Experiment gives undoped PbO2 (β, P42/mnm) an optical gap of 1.7 eV. r2SCANh predicts that lithium at the lead position in α-lead(IV) oxide (1-in-8 replacement) has a theoretical largest gap near EF of 0.557 eV, a theoretical HOMO-LUMO gap of 0.557 eV, a M_tot per cell of 3 μ_B and a largest single-site spin moment (m_max) of 0.866 μ_B.

GGA-PBEsol predicts that TiCuAl in #187 has a mean density of states in a window of roughly ±0.4 eV centred on EF of 0.775 states/eV per atom.

r²SCAN predicts that an IrNiSi4(11-20) slab in #166 (t_film = 3.9 Å) has a specific surface energy of 1.5 J/m².

GGA-PBEsol gives calcium at the lanthanum position in orthorhombic perovskite lanthanum gallate (1-in-8 replacement) a substitution energy of 3.6 eV.

HSE predicts that the neutral tellurium self-interstitial in Nb2W2STe7 in #156 (36 atoms per supercell) (remark: doubtful: the cell, or its vacuum, may be too small for this result) has a mean density of states in a window of roughly ±0.4 eV centred on EF of 0.331 states/eV per atom.

r2SCAN+SOC gives an Ag3Cu(001) slab in #129 (t_film = 15.3 Å) (remark: doubtful: it includes the strain energy of another functional's geometry) a specific surface energy of 1.0 J/m².

PBEsol+D3(BJ) predicts that an AgZnGaSe3(010) slab in #8 (t_film = 10.0 Å) has a conduction band minimum below the vacuum level of 4.3 eV.

GGA-PBEsol gives NbRhNi2 in #123 a mean density of states in a window of roughly ±0.4 eV centred on EF of 0.644 states/eV per atom.

r²SCAN gives a free-standing 2D crystal of Zr2TiS6 in #12 (2-layer) a theoretical energy band gap of 0.9 eV.

HSE predicts that W substituting for Ta in Ta4CuGa in P4/mcc (1 in 16) has a substitution energy of 0.7 eV.

HSEsol predicts that LaYLu2O6 in #31 has an absorption edge at α = 10 μm⁻¹ of 6.462 eV, a 589 nm reflectivity of 12.13 %, a real part of the complex refractive index at 589 nm of 2.069, an absorption index k at 589 nm of 0.000, a real part of the complex refractive index at 193 nm of 2.901 and an absorption index k at 193 nm of 0.094.

BEEF-vdW gives a neutral H interstitial in Si in P2221 (72-atom cell, from the pure elements) (remark: doubtful: it includes the strain energy of another functional's geometry) a defect formation energy of 1.5 eV.

BEEF-vdW predicts that Au substituting for Cu in CuO in P42/mmc (1 in 16) (remark: doubtful: it includes the strain energy of another functional's geometry) has a substitution energy of 1.3 eV.

r²SCAN predicts that AgCu2I4 in #82 has a mean density of states in a window of roughly ±0.4 eV centred on EF of 0.766 states/eV per atom.

v2-sregTM gives a neutral Mo-on-Te antisite (site 3 of 4) in Mo3VTe8 in Imm2 (24-atom cell) a mean density of states in a window of roughly ±0.4 eV centred on EF of 0.471 states/eV per atom, a spin polarization ratio near the Fermi energy of -10.19 %, a M_tot per cell of 1.739 μ_B and a largest single-site spin moment (m_max) of 0.919 μ_B.

mTASK gives chlorine at the oxygen position (site 2 of 3) in double perovskite Sr2ScNbO6 in #14 (1-in-24 replacement) (remark: doubtful: the moment doesn't fit the electron count, so bands are partly filled on this k-mesh) a theoretical largest gap near EF of 4.078 eV and a theoretical HOMO-LUMO gap of 0.000 eV.

HSE gives the (100) surface of HfPd5Cu2 in I4/mmm (6.0 Å film) a vacuum work function of 4.6 eV.

In experiments on FeS2 (Pnnm), the volume is 13.61 Å³/atom (diffraction). GGA-PBEsol gives marcasite iron(II) disulfide in #58 a volume of 13 Å³ per atom.

Measurements on CaMoO4 (I41/a) find a band gap of 3.87 eV (powder, optical band gap). optB86b-vdW predicts that scheelite-type CaMoO4 in I41/a has a theoretical largest gap near EF of 3.410 eV and a theoretical HOMO-LUMO gap of 3.410 eV.

r²SCAN predicts that the (010) surface of TaRu6Ga5 in Cmmm (6.4 Å film) has a specific surface energy of 1.9 J/m².

PBEsol+U predicts that a neutral nitrogen vacancy in K2SrNiN6O12 in #202 (44 atoms per supercell) has a theoretical largest gap near EF of 0.720 eV and a theoretical HOMO-LUMO gap of 0.720 eV.

mBEEF predicts that In3Ga3N5As in #8 has a mean density of states in a window of roughly ±0.4 eV centred on EF of 0.071 states/eV per atom.

HSE gives hafnium at the tantalum position in TaMnPt2 in #139 (1-in-9 replacement) a mean density of states in a window of roughly ±0.4 eV centred on EF of 0.396 states/eV per atom, a spin polarization ratio near the Fermi energy of -40.50 %, a M_tot per cell of 30.7 μ_B and a largest single-site spin moment (m_max) of 3.949 μ_B.

HSE12s gives an YWN3(010) slab in #12 (t_film = 5.3 Å) a theoretical smallest valence-to-conduction band gap at the same k-point of 1.434 eV.